GeTi2O6 [C2] was studied in SevenNet-0 (machine-learned potential), where its softest optical mode frequency at q = 0 (negative if unstable) equals 79.36 cm-1.

Within GFN1-xTB (tight binding), Ga5PAs3Sb [Cm] is found to have a softest optical mode frequency at q = 0 (negative if unstable) of 37.69 cm-1.

Within MACE-MPA-0 (machine-learned potential), CsLiNb2O6 [P4/mmm] is found to have a softest optical mode frequency at q = 0 (negative if unstable) of -268.6 cm-1.

Within GFN1-xTB (tight binding), TiWS3Se [P3m1] is found to have a softest optical mode frequency at q = 0 (negative if unstable) of 17.74 cm-1.

Within SevenNet-l3i5 (machine-learned potential), LaBiSc2O6 [I-42m] is found to have a softest optical mode frequency at q = 0 (negative if unstable) of -179.8 cm-1.

NaAgClBr [R3m] was studied in GGA-PBEsol, where its softest optical mode frequency at q = 0 (negative if unstable) equals 73.34 cm-1 and its mean electronic dielectric constant ε∞ equals 3.874.

Mg2ZrSnO6 [P4/mmm] was studied in DFT-LDA, where its softest optical mode frequency at q = 0 (negative if unstable) equals -309.5 cm-1.

Within GGA-PBEsol, ordered Cd0.5Zn0.5Se [R3m] (+2% biaxial strain in the (0001) plane) is found to have a softest optical mode frequency at q = 0 (negative if unstable) of 41.90 cm-1.

Within MACE-MPA-0 (machine-learned potential), Si2N2O (disilicon dinitride oxide) [Cmc2_1] (+1% biaxial strain in the (001) plane) is found to have a softest optical mode frequency at q = 0 (negative if unstable) of 166.7 cm-1.

the Ti-Ta-Ru compound TiTaRu2 [P4/mmm] was studied in GGA-PBEsol, where its softest optical mode frequency at q = 0 (negative if unstable) equals 129.7 cm-1.

TiIn [P4/mmm] (on the lattice of TiAl) was studied in GGA-PBEsol, where its softest optical mode frequency at q = 0 (negative if unstable) equals 218.7 cm-1.

Si3Sn [P-4m2] (+1.6% biaxial strain in the (001) plane, other dimensions held) was studied in r²SCAN, where its softest optical mode frequency at q = 0 (negative if unstable) equals 111.2 cm-1.

Within GGA-PBEsol, InGaN2 [P3m1] (+1.5% uniaxial strain along [1-100], other dimensions held) is found to have a softest optical mode frequency at q = 0 (negative if unstable) of 106.3 cm-1.

Within GGA-PBEsol, calcite-type vanadium borate is found to have a softest optical mode frequency at q = 0 (negative if unstable) of 249.6 cm-1.

rutile titanium dioxide (at 12 GPa) was studied in GGA-PBE, where its softest optical mode frequency at q = 0 (negative if unstable) equals 99.24 cm-1, its mean electronic dielectric constant ε∞ equals 7.867 and its zero-frequency electronic refractive index (directional average) equals 2.805. In the lab, TiO2 (rutile, P42/mnm) at ambient pressure shows an electronic permittivity of 7.37 (weighted mean over directions) and a refractive index of 2.903 (at 589 nm, higher of two principal indices).

ordered Sc0.8Ga0.2N [I4/mmm] was studied in GGA-PBE, where its softest optical mode frequency at q = 0 (negative if unstable) equals -68.63 cm-1.

Within SevenNet-0 (machine-learned potential), B2 AuZn [Pm-3m] (-3.6% biaxial strain in the (001) plane) is found to have a softest optical mode frequency at q = 0 (negative if unstable) of 91.73 cm-1.

Sr3PCl3 [Pm-3m] was studied in PET-OMat-S (machine-learned potential), where its softest optical mode frequency at q = 0 (negative if unstable) equals 60.61 cm-1.

Within Stillinger-Weber (force field), Hg5S2Se2Te [I-4m2] is found to have a softest optical mode frequency at q = 0 (negative if unstable) of 35.28 cm-1.

AgCuAl2Se4 (silver copper aluminum selenide) [I-4] was studied in GGA-PBEsol, where its softest optical mode frequency at q = 0 (negative if unstable) equals 39.79 cm-1.

Within PET-OMAD-S+D3(BJ) (machine-learned potential), WMoSe4 [P-6m2] (+2.25% biaxial strain in the (0001) plane) is found to have a softest optical mode frequency at q = 0 (negative if unstable) of 31.31 cm-1.

Within GGA-PBE, VN (vanadium nitride) [P-6m2] (on the lattice of TaN) is found to have a softest optical mode frequency at q = 0 (negative if unstable) of 131.6 cm-1.

Within PET-OMat-S (machine-learned potential), hexagonal close-packed zirconium (+1.5% biaxial strain in the (10-10) plane) is found to have a softest optical mode frequency at q = 0 (negative if unstable) of 55.76 cm-1.

w-boron nitride [P6_3mc] (at 4 GPa) was studied in GGA-PBE, where its softest optical mode frequency at q = 0 (negative if unstable) equals 475.4 cm-1, its mean electronic dielectric constant ε∞ equals 4.545, its zero-frequency electronic refractive index (directional average) equals 2.132 and its ne − no equals 0.037. Experimentally, BN (cubic) at ambient pressure has an electronic permittivity of 4.5 (polycrystal, 298 K, hot-pressed compact of crystallites, infrared reflectivity oscillator analysis). Experimentally, BN (hexagonal layered (hBN), P63/mmc) at ambient pressure has a size of the birefringence of 0.9 (single crystal, at 250 nm, optically negative, imaging spectroscopic ellipsometry). Experimentally, BN (zincblende, F-43m) at ambient pressure has a refractive index of 2.117 (nominally at 540-590 nm).